At the WC level, lanthanum yttrium oxide (LaYO3) [P3m1, #156] (remark: doubtful) shows a hole effective mass (harmonic mean over directions) of 1.128 m0.
According to PBE, antifluorite K2Se (using the K2S cell parameters) (remark: doubtful) has a hole effective mass (harmonic mean over directions) of 2.717 m0.
According to PBE+D4, CdZn2SSe2 [I-4m2] has a hole effective mass (harmonic mean over directions) of 0.239 m0.
According to GLLB-SC, rock-salt RbI [Fm-3m] (at 1 GPa) has a hole effective mass (harmonic mean over directions) of 1.132 m0.
At the PBEsol level, Sc2InN3 [I4/mmm] (+1.5% biaxial strain in the (001) plane, other dimensions held) (remark: doubtful) shows a hole effective mass (harmonic mean over directions) of 0.373 m0.
At the PBE+D3 level, ordered CdTe0.75S0.25 [Cm, #8] shows a hole effective mass (harmonic mean over directions) of 0.182 m0.
According to LAK, ordered In0.75Ga0.25N [R-3m, #166] (remark: doubtful) has a hole effective mass (harmonic mean over directions) of 0.638 m0.
According to r2SCAN+D3(BJ), zinc-blende BP [F-43m, #216] has a hole effective mass (harmonic mean over directions) of 0.262 m0.
According to RPBE+D3+SOC, rock-salt MgSe [Fm-3m] (+1.5% uniaxial strain along [110]) has a hole effective mass (harmonic mean over directions) of 0.350 m0, an E_strained − E_unstrained of 1.504 meV atom⁻¹ and a uniaxial tensile stress (negative in compression) of 1.571 GPa.
At the LDA level, gallium aluminum phosphide (GaAl2P3) [I-4m2, #119] shows a hole effective mass (harmonic mean over directions) of 0.296 m0.
At the PBE level, zinc-blende InP [F-43m, #216] (under uniaxial strain of -1.2% in the [111] direction) shows a hole effective mass (harmonic mean over directions) of 0.101 m0, an E_strained − E_unstrained of 1.221 meV atom⁻¹ and a uniaxial tensile stress (negative in compression) of -1.215 GPa. In experiments on unstrained InP (F-43m), the hole mass is 0.4 m_e (averaged).
At the WC level, zinc-blende AlAs shows a hole effective mass (harmonic mean over directions) of 0.229 m0.
At the PBEsol+SOC level, AlBAs2 [P-4m2, #115] (ε_biax = +1% in the (001) plane) shows a hole effective mass (harmonic mean over directions) of 0.210 m0.
At the GLLB-SC level, potassium sulfide (K2S) [Fm-3m, #225] (remark: doubtful) shows a hole effective mass (harmonic mean over directions) of 4.258 m0.
According to rSCAN, K4H3Br [Pm-3m] (remark: doubtful) has a hole effective mass (harmonic mean over directions) of 5.263 m0.
At the r2SCAN level, lithium zinc phosphide (LiZnP) [F-43m, #216] (at 4 GPa) shows a hole effective mass (harmonic mean over directions) of 0.247 m0.
At the PBE level, ordered K0.25Na0.75I [Pm-3m, #221] shows a hole effective mass (harmonic mean over directions) of 0.887 m0, a shear modulus (VRH average) of 7.38 GPa, a Hill Young's modulus E_H of 18.77 GPa, a maximum zone-centre vibrational frequency of the computational cell of 143.4 1/cm, a mixing enthalpy with respect to Fm-3m NaI and Fm-3m KI of 26.72 meV atom⁻¹ and a Voigt-Reuss-Hill Poisson ratio ν_VRH of 0.272.
At the PBE level, rock-salt CaS [Fm-3m] (-1.2% uniaxial strain along [001]) shows a hole effective mass (harmonic mean over directions) of 0.492 m0, an E_strained − E_unstrained of 1.361 meV atom⁻¹ and a uniaxial tensile stress (negative in compression) of -1.573 GPa.
According to PBE, ordered Cd0.5Zn0.5Se [P-4m2, #115] has a hole effective mass (harmonic mean over directions) of 0.191 m0.
At the SCAN level, Cs2AgBiCl6 double perovskite [Fm-3m] shows a hole effective mass (harmonic mean over directions) of 0.415 m0.
According to PW91, cubic CdTe (ε_biax = +1% in the (001) plane) has a hole effective mass (harmonic mean over directions) of 0.139 m0. Experimentally, unstrained CdTe (F-43m) has a hole mass of 0.72 mₑ (of the heavy hole).
According to MS2, zinc-blende GaP [F-43m, #216] (at 1 GPa) has a hole effective mass (harmonic mean over directions) of 0.236 m0. Experiment gives GaP (sphalerite, F-43m) at ambient pressure a hole mass of 0.67 m_e.
At the r2SCAN level, sodium niobium nitride (NaNbN2) [R-3m, #166] (remark: doubtful) shows a hole effective mass (harmonic mean over directions) of 0.342 m0.
At the PBE level, La2O2Te [I4/mmm, #139] (ε_biax = +1.5% in the (001) plane) (remark: doubtful) shows a hole effective mass (harmonic mean over directions) of 0.519 m0.
According to WC, KO3Br [R3m] (+1.2% biaxial strain in the (0001) plane) has a hole effective mass (harmonic mean over directions) of 2.111 m0.
At the PBEsol level, ordered AlP0.75As0.25 [R3m, #160] shows a hole effective mass (harmonic mean over directions) of 0.337 m0, a shear modulus (VRH average) of 44.13 GPa, a Hill Young's modulus E_H of 112.5 GPa, an elastic stiffness constant C11 of 150.7 GPa and an elastic stiffness constant C12 of 53.88 GPa.
At the PBEsol level, 2H-ZnS (-3% (11-20) biaxial strain, out-of-plane dimension fixed) shows a hole effective mass (harmonic mean over directions) of 0.447 m0, an E_strained − E_unstrained of 23.86 meV atom⁻¹ and a ⟨σ_∥⟩ (tension positive) of -6.351 GPa. When unstrained ZnS (P63mc) is measured, the hole mass is 1.4 m_e (along c, top).
At the PBEsol level, InAlPAs [Pmm2] (-1.5% biaxial strain in the (001) plane) shows a hole effective mass (harmonic mean over directions) of 0.179 m0, a shear modulus (VRH average) of 34.87 GPa, a Hill Young's modulus E_H of 90.50 GPa, an E_strained − E_unstrained of 3.477 meV atom⁻¹ and a ⟨σ_∥⟩ (tension positive) of -1.534 GPa.
At the PBEsol level, intermetallic CaMg2Bi2 [P-3m1, #164] (at 4 GPa) shows a hole effective mass (harmonic mean over directions) of 0.136 m0, a shear modulus (VRH average) of 28.50 GPa, a Hill Young's modulus E_H of 72.81 GPa, an elastic stiffness constant C11 of 93.69 GPa and an elastic stiffness constant C12 of 40.26 GPa. In experiments on CaMg2Bi2 (P-3m1) at ambient pressure, the hole mass is 0.46 m_e (single crystal, density-of-states mass from room-temperature Seebeck and Hall data).
At the LDA level, RbLaS2 [R-3m] shows a hole effective mass (harmonic mean over directions) of 0.714 m0.
At the PBE+U level, ordered ZnS0.5Te0.5 [R3m, #160] (-1.5% uniaxial deformation along [0001], cell otherwise fixed) shows a hole effective mass (harmonic mean over directions) of 0.245 m0, an E_strained − E_unstrained of 1.899 meV atom⁻¹ and a uniaxial tensile stress (negative in compression) of -1.613 GPa.
According to PBEsol, YGaN2 [P3m1] (remark: doubtful) has a hole effective mass (harmonic mean over directions) of 1.686 m0.